Task: estimate the optB88-vdW result for La4AsPTe2 in Pmm2 (-1% (001) biaxial strain).
Answer: N(E) within ~0.2 eV of E_F 0.315 states/eV per atom

Q: What does MS0 give for In2NBi in P4/nmm?
A: The N(E) within ~0.2 eV of E_F is 0.405 states/eV per atom.

Task: estimate the hybrid DFT (HSE06) result for Mg5Zr4 in I4/mmm (+2% (110) biaxial strain, out-of-plane dimension fixed).
Answer: N(E) within ~0.2 eV of E_F 0.469 states/eV per atom, strain energy per atom 7.517 meV/atom and average in-plane normal stress (+ tensile, − compressive) 2.553 GPa

Q: What does vdW-DF3-opt1 give for Ag8Zr in I4/mmm?
A: The N(E) within ~0.2 eV of E_F is 0.650 states/eV per atom.

Q: What does DFT (r2SCAN) give for PdTa2Ge2 in C2/m (constrained to the NiTa2Ge2 lattice)?
A: The N(E) within ~0.2 eV of E_F is 0.244 states/eV per atom.

Task: estimate the BEEF-vdW result for TiMo4Ge3 in I4/mmm.
Answer: N(E) within ~0.2 eV of E_F 0.905 states/eV per atom

Task: estimate the hybrid DFT (HSE06) result for Ti2Cu2GeSiSb2 in P-4m2 (on the lattice of Zr2Cu2GeSiSb2).
Answer: N(E) within ~0.2 eV of E_F 0.234 states/eV per atom

Task: estimate the DFT (r2SCAN) result for IrCu2Al4 in Cmmm (3 GPa).
Answer: N(E) within ~0.2 eV of E_F 0.224 states/eV per atom

Q: What does WC give for Zr6C in P-31m?
A: The N(E) within ~0.2 eV of E_F is 0.960 states/eV per atom.

Task: estimate the hybrid DFT (HSE06) result for Pd2PtAuZn in Cmcm.
Answer: N(E) within ~0.2 eV of E_F 0.369 states/eV per atom

Task: estimate the DFT-PBEsol result for ZrNbW in Imma (on the lattice of ZrVW).
Answer: N(E) within ~0.2 eV of E_F 0.848 states/eV per atom

Q: What does DFT-PBEsol give for PtGe in P63/mmc?
A: The N(E) within ~0.2 eV of E_F is 0.426 states/eV per atom and the mean Fermi speed is 8.591 10⁵ m/s.

Q: What does DFT-PBEsol give for ReSTe in P63mc?
A: The N(E) within ~0.2 eV of E_F is 0.783 states/eV per atom.

Task: estimate the DFT (r2SCAN) result for UPS in P4/nmm.
Answer: N(E) within ~0.2 eV of E_F 0.728 states/eV per atom, DOS spin polarization near E_F 77.66 %, G_Hill 62.29 GPa, Young's modulus (Voigt–Reuss–Hill average) 152.8 GPa, c11 179.1 GPa and c12 60.32 GPa

Q: What does r2SCAN-L give for W2B in I4/mcm (9 GPa)?
A: The N(E) within ~0.2 eV of E_F is 0.552 states/eV per atom.

Task: estimate the optB88-vdW result for Au7Cu in I4/mmm (remark: doubtful).
Answer: N(E) within ~0.2 eV of E_F 0.242 states/eV per atom

Task: estimate the DFT-PBEsol result for SrRuO3 in Imma (-2% (010) biaxial strain).
Answer: N(E) within ~0.2 eV of E_F 0.571 states/eV per atom, DOS spin polarization near E_F -11.51 %, maximum site-projected spin moment 1.088 Bohr magnetons, strain energy per atom 12.31 meV/atom and average in-plane normal stress (+ tensile, − compressive) -7.857 GPa
Experiment gives unstrained SrRuO3 (Pnma) an ordered moment of 1.4 μB (for Ru, neutron powder diffraction).

Task: estimate the TM result for Sc3Ru2Ga in P4/mmm (-2% (001) biaxial strain).
Answer: N(E) within ~0.2 eV of E_F 0.476 states/eV per atom, strain energy per atom 10.09 meV/atom and average in-plane normal stress (+ tensile, − compressive) -4.595 GPa

Task: estimate the mBEEF result for Ga2B2N3As in P3m1 (6 GPa).
Answer: N(E) within ~0.2 eV of E_F 0.204 states/eV per atom

Q: What does DFT-PBEsol give for Au3Ni5 in I-4m2?
A: The N(E) within ~0.2 eV of E_F is 1.498 states/eV per atom, the DOS spin polarization near E_F is -72.64 %, the G_Hill is 61.66 GPa, the Young's modulus (Voigt–Reuss–Hill average) is 167.9 GPa, the c11 is 248.0 GPa and the c12 is 185.7 GPa.

Q: What does DFT (LDA) give for VWZn in P3m1?
A: The N(E) within ~0.2 eV of E_F is 0.796 states/eV per atom and the mean Fermi speed is 2.958 10⁵ m/s.

Q: What does DFT-PBEsol give for Cr2Ni3Ir3 in Fmmm?
A: The N(E) within ~0.2 eV of E_F is 1.069 states/eV per atom, the DOS spin polarization near E_F is 42.95 %, the G_Hill is 158.2 GPa, the Young's modulus (Voigt–Reuss–Hill average) is 400.1 GPa, the maximum site-projected spin moment is 1.668 Bohr magnetons and the Poisson's ratio from the Hill-averaged bulk and shear moduli is 0.265.

Q: What does TM give for Fe3Co3Pt2Ni2 in P4mm?
A: The N(E) within ~0.2 eV of E_F is 0.757 states/eV per atom, the DOS spin polarization near E_F is -54.33 % and the maximum site-projected spin moment is 2.800 Bohr magnetons.

Q: What does LDA (VWN) give for ScPb in Pnma?
A: The N(E) within ~0.2 eV of E_F is 0.693 states/eV per atom.

Task: estimate the PBEsol+SOC result for In2CuCrS4 in Amm2.
Answer: N(E) within ~0.2 eV of E_F 0.257 states/eV per atom, maximum site-projected spin moment 3.733 Bohr magnetons and magnitude of the largest atomic orbital magnetic moment 0.015 Bohr magnetons

Task: estimate the optB88-vdW result for AlVSe4 in P2/m (on the lattice of AlTaSe4).
Answer: N(E) within ~0.2 eV of E_F 0.550 states/eV per atom, DOS spin polarization near E_F 50.27 % and maximum site-projected spin moment 0.698 Bohr magnetons

Task: estimate the optB88-vdW result for Ta3Cu5 in P4/mmm (+1.6% biaxial strain in the (001) plane).
Answer: N(E) within ~0.2 eV of E_F 0.903 states/eV per atom

Q: What does r2SCAN+D4 give for CdSb2 in P-3m1?
A: The N(E) within ~0.2 eV of E_F is 0.399 states/eV per atom and the mean Fermi speed is 8.670 10⁵ m/s.

Q: What does DFT-PBEsol give for L12 TiAl3 in Pm-3m (-0.75% (001) biaxial strain)?
A: The N(E) within ~0.2 eV of E_F is 0.588 states/eV per atom, the mean Fermi speed is 5.201 10⁵ m/s, the strain energy per atom is 1.445 meV/atom and the average in-plane normal stress (+ tensile, − compressive) is -1.754 GPa.

Q: What does DFT-PBEsol give for LaZn2GaAl in Imm2 (at 8 GPa)?
A: The N(E) within ~0.2 eV of E_F is 0.275 states/eV per atom.

Task: estimate the hybrid DFT (HSE06) result for CaMgSb in I4/mmm.
Answer: N(E) within ~0.2 eV of E_F 0.176 states/eV per atom

Task: estimate the optPBE-vdW result for UFe2Ge2 in I4/mmm (ε_[001] = +1%, uniaxial).
Answer: N(E) within ~0.2 eV of E_F 1.087 states/eV per atom, DOS spin polarization near E_F 40.67 % and maximum site-projected spin moment 1.610 Bohr magnetons